Computed values

crystal & space group & system & method & remark & result & lab value \\
\hline
AuPdSn2 & P-3m1 & (11-20) surface, 6.3 Å film & PBE & - & surface energy 0.75 J/m2 & - \\
monoclinic InSe & - & two-dimensional crystal, 3L & HSE06@PBE & - & ionization potential 5.84 eV & - \\
As2Te3 & C2/m & sheet, 1 layer & PBE+D3(BJ) & - & calculated smallest direct gap 0.860 eV & bulk As2Te3 (C2/m): band gap 0.43 eV \\
CMoW & P2$_{1}$/c, #14 & (001) surface plane, 9.1 Å thick film & PBE & - & density of states within about 0.2 eV of the Fermi level 0.637 states/eV per atom & - \\
Al$_{2}$As$_{2}$GaInSb$_{2}$ & Fmm2, #42 & - & PBE & doubtful: the gap is so narrow that the bands may be inverted & hole mass (harmonic mean over directions) 0.061 m_e & - \\
rhombohedral KNbO$_{3}$ & R3m, #160 & - & PBE & - & lattice constant a 5.732 Å; lattice constant c 7.057 Å & - \\
orthorhombic BCr & - & (001) surface plane, 15.9 Å thick film & PBEsol & - & magnetic moment 0.11 μB/atom & - \\
ordered In$_{0.2}$Al$_{0.8}$Sb & R3m, #160 & (11$\bar{2}$0) surface plane, 6.7 Å thick film & PBE & - & mean distance to the nearest neighbour 2.706 Å; distance between the film's outermost nuclei 5.313 Å; shortest distance between two atoms 2.671 Å & - \\
ordered Sn$_{0.75}$Ge$_{0.25}$O & I4mm, #107 & two-dimensional crystal, 1L & HSE06@PBE & - & calculated smallest direct gap 3.846 eV & - \\
ordered Sc$_{0.8}$Al$_{0.2}$N & C2/m, #12 & (100) surface plane, 9.1 Å thick film & LDA & - & work function 3.55 eV & - \\
HfTiN2Cl2 & P21/m & - & PBE+D3(BJ) & doubtful & electron effective mass 0.53 m_e & - \\
CrSb2 & Pnnm & (001) surface, 4.7 Å film & PBEsol & - & magnetic moment 1.13 μB/atom & - \\
ordered Hf$_{0.25}$Ti$_{0.75}$O$_{2}$ & P2, #3 & F at the O position (site 3 of 4), x_F = 12.5% & PBEsol & - & net spin moment of the cell 1 μB; largest spin moment on one atom 0.313 μB & - \\
rock-salt ScN & Fm-3m & (110) surface, 9.5 Å film & PBEsol & - & ionization potential 3.37 eV & - \\
TaNbCo6 & P4/mmm & Ti substituting for Ta, 1 in 4 & PBEsol & - & substitution energy -0.12 eV & - \\
Al$_{3}$GeHf$_{8}$ & P422, #89 & In at the Al position (site 2 of 3), substitution level 1/6 & PBE & doubtful: it includes the strain energy of another functional's geometry & substitution energy 0.92 eV & - \\
ilmenite CdSnO3 & R-3 & - & vdW-DF2 & doubtful: it includes the strain energy of another functional's geometry & formation energy -1.46 eV/atom & - \\
As$_{2}$S$_{3}$Y$_{4}$ & P$\bar{6}$m2, #187 & - & r2SCAN & - & calculated gap between filled and empty levels 0.000 eV & - \\
AlGa$_{5}$Sb$_{6}$ & Pm, #6 & - & SevenNet-0 (machine-learned potential) & - & bulk modulus 43 GPa & - \\
PtSe$_{4}$Zr & P2/m, #10 & two-dimensional crystal, 4L & LDA & doubtful: the cells may differ in a second way, such as a distortion that only some of them made, so their differences needn't come from the stated change & ionization potential 5.34 eV & - \\
rutile HfO$_{2}$ & P4$_{2}$/mnm, #136 & (001) surface plane, 6.4 Å thick film & LDA & doubtful: it includes the strain energy of another functional's geometry & surface energy 1.91 J/m2 & - \\
Ge$_{2}$IrNi & Pmn2$_{1}$, #31 & (100) surface plane, 7.3 Å thick film & revPBE & - & density of states within about 0.2 eV of the Fermi level 0.596 states/eV per atom & - \\
AsNb & Cc, #9 & - & PBEsol & - & calculated band gap 0.00 eV & AsNb (I41md): band gap 0 eV (a metal, no gap) \\
Mn$_{3}$S$_{2}$Se & Immm, #71 & - & LDA & doubtful & density of states within about 0.2 eV of the Fermi level 0.772 states/eV per atom & - \\